Simulation summary

When RbNa2P (space group Fm-3m) is calculated with r²SCAN, the calculated min. direct gap is 1.569 eV.
When Ca2MgN2 (space group Cc) is calculated with GGA-PBEsol (remark: doubtful), the static relative permittivity is 17.4.
We ran DFT-LDA on ZrTiZn4 (space group F-43m) and found that its total magnetic moment per atom is 0.26 μ_B/atom.
We ran GW (G0W0@HSE06) on Al5P3As2 (space group R3m) and found that its calculated E_g is 2.09 eV.
When In6WO12 (space group R-3) (+3% biaxial strain in the (0001) plane) is calculated with GGA-PBEsol, the E_strained − E_unstrained is 15.84 meV atom⁻¹ and the mean in-plane stress σ_∥ (positive = tensile) is 6.511 GPa.
When SnSi2Ge3 (space group P3m1) is calculated with AM05, the near-Fermi-level density of states (DOS, window half-width ≈ 0.2 eV) is 0.075 states/eV per atom.
When V2Al (space group I4/mmm) is calculated with HSE, the near-Fermi-level density of states (DOS, window half-width ≈ 0.2 eV) is 0.492 states/eV per atom, the mean Fermi speed is 4.589 10⁵ m/s, the modulus of rigidity (Hill average) is 104.2 GPa, the E_Hill is 258.5 GPa, the elastic tensor component C11 is 277.8 GPa and the elastic tensor component C12 is 145.9 GPa.
We ran HSE on ScAu2Cd (space group Fm-3m) (at the lattice parameters of CeAu2Cd) and found that its calculated E_g is 0.00 eV.
We ran DFT-LDA on gamma-GaSe (space group R3m) and found that its mean atomic volume is 23.4 Å^3/atom. Measurements on GaSe (P63/mmc) find a volume of 24.24 Å³/atom (diffraction).
When chalcopyrite AgAlS2 (under biaxial strain of +2.4% in the (001) plane, other dimensions fixed) is calculated with r²SCAN, the E_strained − E_unstrained is 10.76 meV atom⁻¹ and the mean in-plane stress σ_∥ (positive = tensile) is 3.270 GPa.
We ran r²SCAN+D3(BJ) on antimonselite (Sb2Se3) ((010) plane strained biaxially by -3%) and found that its calculated min. direct gap is 1.002 eV. As measured, unstrained Sb2Se3 (orthorhombic, Pnma) has a smallest direct gap of 1.17 eV (298 K).
When K2AuBi (space group Cmcm) is calculated with HSE, the mean atomic volume is 36.1 Å^3/atom.
When Ti2VB2 (space group P4/mbm) is calculated with PET-MAD-S 1.6 (machine-learned potential), the lowest zone-center optical phonon frequency (negative if imaginary) is 172.8 cm⁻¹.
When In2PSb (space group C2/m) is calculated with PET-OMat-S (machine-learned potential) (remark: without LO-TO splitting), the highest Γ-point phonon frequency is 171 cm⁻¹.
We ran MS-PBEl on YRu2Sb2 (space group I4/mmm) and found that its E_form is -0.47 eV atom⁻¹.
When K2ThIBr5 (space group Cm) is calculated with r²SCAN+D3(BJ), the mean atomic volume is 41.4 Å^3/atom.
We ran MGGAC on Ti2Rh2SbAs (space group P-4m2) and found that its calculated E_g is 0.93 eV.
We ran r²SCAN on MgCd2F6 (space group P-31m) and found that its E_form is -2.85 eV atom⁻¹.
When SrZnGa (space group P63/mmc) is calculated with MS2, the near-Fermi-level density of states (DOS, window half-width ≈ 0.2 eV) is 0.729 states/eV per atom.
We ran HISS+SOC on In3Ga3PAs5 (space group Pmm2) and found that its calculated E_g is 1.14 eV.
We ran PET-OMat-S (machine-learned potential) on CsSnS3 (space group P-1) and found that its E_form is -0.73 eV atom⁻¹.
When WTiSi3C5 (space group P3m1) (-2.4% [11-20] uniaxial strain, lateral dimensions fixed) is calculated with SevenNet-l3i5 (machine-learned potential), the E_strained − E_unstrained is 6.554 meV atom⁻¹ and the uniaxial tensile stress (negative in compression) is -7.673 GPa.
When PdNiIn2 (space group Fm-3m) is calculated with HISS+SOC, the near-Fermi-level density of states (DOS, window half-width ≈ 0.2 eV) is 0.270 states/eV per atom and the mean Fermi speed is 12.78 10⁵ m/s.
We ran GAM on SrY2O4 (space group Fd-3m) and found that its mean atomic volume is 17.2 Å^3/atom. When SrY2O4 (Pnma) is measured, the volume is 14.58 Å³/atom (diffraction).